compound  symmetry  system  functional  average volume per atom [Å³ per atom]  expt.
tetragonal WRu5Si4  P4/mmm  -  AM05  12.6  -
tetragonal ScZrN2  P4/mmm  -  DFT (r2SCAN)  11.7  -
tetragonal Ti4RuPd  P4/mmm  -  DFT (PBEsol)  15.1  -
tetragonal Fe4Sn3  I4/mmm  -  DFT (r2SCAN)  17.7  -
trigonal ScCuS2  P3m1  -  SevenNet-0+D3(BJ) (machine-learned potential)  17.6  volume = 18.40 Å³/atom (diffraction)
orthorhombic ScYN2  Cmmm  -  PET-OMAD-S (machine-learned potential)  12.8  -
body-centered tetragonal ZnO  -  -  PET-OMat-S (machine-learned potential)  13.0  ZnO (P63mc): volume = 11.90 Å³/atom (293 K, diffraction)
tetragonal MgZrAg  P4/nmm  -  PET-OMat-S (machine-learned potential)  20.8  -
NbRe3  P42/mmc  -  DFT (PBEsol)  15.3  -
orthorhombic K2PdS2  Cmc2_1  -  DFT (PBEsol)  24.3  -
trigonal As3P  P-3m1  -  r²SCAN+D3(BJ)  23.8  -
InAlPAs  Pmm2  +3% biaxial strain in the (001) plane  rSCAN  24.8  -